Simulation summary

BEEF-vdW predicts that a (1 1 1)-oriented surface of cubic CuSn2 (Fm-3m) (11.1 Å slab) (remark: doubtful: it includes the strain energy of another functional's geometry) has a surface energy of 0.41 J/m2.
DFT-r2SCAN gives Rh-site Co (9-fold site) in hexagonal Rh2Al5 (P63/mmc) (substituted fraction x = 1/8) a lattice constant a of 7.849 Å, a lattice constant c of 7.809 Å, a mean distance from the doped site to its 9 nearest neighbours of 2.444 Å and a change in volume per atom of -1.600 %.
DFT-r2SCAN predicts that monoclinic In4Ga4PSb7 (Pm) has a lattice constant a of 6.260 Å, a lattice constant b of 4.426 Å and a lattice constant c of 17.68 Å.
r2SCAN+D4 gives 12H-cadmium iodide (P-3m1) a calculated smallest direct gap of 2.904 eV. Experimentally, CdI2 (P63mc) has a smallest direct gap of 3.8 eV (at an unstated temperature, by optical reflectivity, on a single crystal).
DFT-HSE06 gives Al-site Ga in L21 ScPd2Al (substituted fraction x = 1/8) a density of states within about 0.4 eV of the Fermi level of 0.390 states/eV per atom.
DFT-r2SCAN gives Ir-site Ru (site 1 of 2) in tetragonal Ti2MnIr2NiAl2 (P-4m2) (substituted fraction x = 1/8) a lattice constant a of 4.218 Å, a lattice constant c of 6.002 Å, a mean distance from the doped site to its 8 nearest neighbours of 2.553 Å and a change in volume per atom of -0.165 %.
r2SCAN-L gives Ga-site Cd in hexagonal SrPtGa (P63/mmc) (substituted fraction x = 1/8) a density of states within about 0.4 eV of the Fermi level of 0.558 states/eV per atom.
DFT (LDA) gives Cd-site Ru in stannite copper cadmium germanium selenide (substituted fraction x = 1/4) (remark: doubtful: it includes the strain energy of another functional's geometry) a substitution energy of 2.13 eV.